Calculations on AlTa8TiC6 (No. 187) with PET-OMat-S (machine-learned potential) yield a ΔE_f of -0.58 eV atom⁻¹.
Calculations on In2NAs (No. 156) with WC yield an average DOS within approximately ±0.2 eV of the Fermi level of 0.199 states/eV per atom and a mean Fermi speed of 3.549 10⁵ m/s.
Calculations on Al2GaN3 (No. 8) (-1.2% [100] uniaxial strain) with HSE06@PBE yield a calculated band gap of 4.51 eV. Measurements on Al2GaN3 (alloy, P63mc) find a band gap of 4.87 eV (film, optical transmittance and reflectance).
Calculations on Ga2InN3 (No. 20) with PET-OMat-S (machine-learned potential) yield a ΔE_f of -0.30 eV atom⁻¹.
With rev-vdW-DF2, we obtain for AsSI (No. 62) (+2% (001) biaxial strain, out-of-plane dimension fixed) a calculated band gap of 1.25 eV.
Calculations on NiPtCo (No. 156) with PBEsol yield a ΔE_f of 0.02 eV atom⁻¹.
With WC, we obtain for Rb2FBr (No. 127) (-0.5% [100] uniaxial strain) a volume of 29.4 Å^3/atom.
Calculations on Fe8CrW3 (No. 156) with SevenNet-0 (machine-learned potential) yield a bulk modulus B_0 of 258 GPa.
Calculations on MoWCr2N4 (No. 156) (P3m1-type order, 4% pairs of dissimilar atoms) with PBE yield a theoretical density of 9.943 g/cc, an average nearest-neighbor distance ⟨d_NN⟩ of 2.087 Å, an a of 2.781 Å and a cell parameter along the c axis of 21.93 Å.
Calculations on Mo4TaSc (No. 216) with PBE yield a volume of 17.6 Å^3/atom.
Calculations on GeBi3SbTe7 (No. 156) with HSE06 yield a calculated band gap of 0.62 eV.
With LDA, we obtain for Mo4SSe7 (P3m1) a harmonic mean of the directional hole effective masses of 1.042 m0.
Calculations on beta-TaNO (No. 14) (ε_biax = +0.8% in the (010) plane) with LDA yield a longest center-to-vertex distance in the N coordination polyhedron of 2.143 Å and an out-of-plane strain ε_⊥ for the (010) orientation of -0.565 %.
Calculations on AlAg2Co2As (No. 156) with PBE yield an a of 4.042 Å, a cell parameter along the c axis of 6.516 Å, a theoretical density of 7.846 g/cc and an average nearest-neighbor distance ⟨d_NN⟩ of 2.434 Å.
Calculations on ordered InCl0.5I0.5 (No. 38) with HSE06@PBE yield a calculated band gap of 1.37 eV.
With SevenNet-l3i5 (machine-learned potential), we obtain for ordered InP0.6As0.4 (No. 160) a c44 of 25.35 GPa.
With SCAN, we obtain for HCdOBr (P63mc) a calculated band gap of 2.09 eV.
With r²SCAN, we obtain for LaIrP (I41md) (-0.75% biaxial strain in the (110) plane) (remark: without LO-TO splitting) a highest-frequency Γ mode without LO–TO splitting of 340 cm-1.
With PBE, we obtain for ordered Hf0.2Zr0.8N (No. 71) an average DOS within approximately ±0.2 eV of the Fermi level of 0.318 states/eV per atom.
With PW91, we obtain for MoVNbSc (No. 6) (+1.5% [100] uniaxial strain) a calculated band gap of 0.00 eV.
Calculations on ordered In0.5Ga0.5N (No. 31) (-2% [010] uniaxial strain) with PBE yield a longest center-to-vertex distance in the Ga coordination polyhedron of 2.027 Å and an average transverse strain of 0.606 %.
With PBE, we obtain for Fe7Ni (Im-3m) (+1.5% uniaxial strain along [110]) a theoretical density of 8.018 g/cc, an average nearest-neighbor distance ⟨d_NN⟩ of 2.461 Å, a d_min(Fe–first shell) of 2.461 Å, a longest center-to-vertex distance in the Fe coordination polyhedron of 2.485 Å and an average transverse strain of -0.378 %.
Calculations on Pt3FeSi4 (No. 146) with PBEsol yield a volume of 13.4 Å^3/atom.
With PBE, we obtain for AgCrTe2 (R3m) a lowest Γ-point phonon frequency excluding acoustic modes (imaginary reported as negative) of 51.59 cm-1.